Volume: theory against experiment

B2 RuGa (Pm-3m). Calculations give 13.41 Å³/atom with PBE0, 13.37 Å³/atom with DFT-PBEsol and 13.41 Å³/atom with DFT-HSE06. Measurements give 13.64 Å³/atom (diffraction).

AlB2-type ZrB2 (P6/mmm). Calculations give 10.28 Å³/atom with DFT-r2SCAN, 10.28 Å³/atom with DFT-PBE and 10.15 Å³/atom with DFT-HSE06. Experiment gives 10.18 Å³/atom (diffraction).

C3H5AgOS2 (P21/c). Calculations give 11.74 Å³/atom with r²SCAN+rVV10. Measurements give 12.36 Å³/atom (100 K, diffraction).

Tm2S3 (P21/m). Calculations give 22.1 Å³/atom with DFT-r2SCAN. Experiment gives 22.46 Å³/atom (diffraction).

Pr2Co2Al (C2/c). Calculations give 20.3 Å³/atom with DFT-PBE and 20.71 Å³/atom with DFT-r2SCAN. Experiment gives 20.27 Å³/atom (diffraction).

Ca2CdSb2 (Pnma). Calculations give 29.99 Å³/atom with DFT-r2SCAN, 30.05 Å³/atom with DFT-HSE06 and 28.48 Å³/atom with DFT-PBEsol. In the lab it is 29.25 Å³/atom (120 K, diffraction).

C18H12 (P21/c). Calculations give 9.53 Å³/atom with r²SCAN+rVV10. Measurements give 9.61 Å³/atom (293 K, diffraction).

MnRhGe (Ima2). Calculations give 14.69 Å³/atom with DFT-r2SCAN and 14.76 Å³/atom with DFT-PBE. In the lab it is 14.71 Å³/atom (diffraction).

Dy2CoSi2 (C2/m). Calculations give 18.71 Å³/atom with DFT-r2SCAN and 18.78 Å³/atom with DFT-PBE. In the lab it is 18.75 Å³/atom (diffraction).

K2B2Se7 (C2/c). Calculations give 25.76 Å³/atom with r²SCAN+rVV10 and 26.89 Å³/atom with DFT-r2SCAN. Experiment gives 25.83 Å³/atom (diffraction).

Fe2(C2O4)(HPO4)2·4H2O (P21/c). Calculations give 9.35 Å³/atom with r²SCAN+U+rVV10 and 9.7 Å³/atom with r²SCAN+U. In the lab it is 9.59 Å³/atom (120 K, diffraction).

C10H2Ag4O8 (P21/c). Calculations give 11.36 Å³/atom with r²SCAN+rVV10. Experiment gives 11.96 Å³/atom (296 K, diffraction).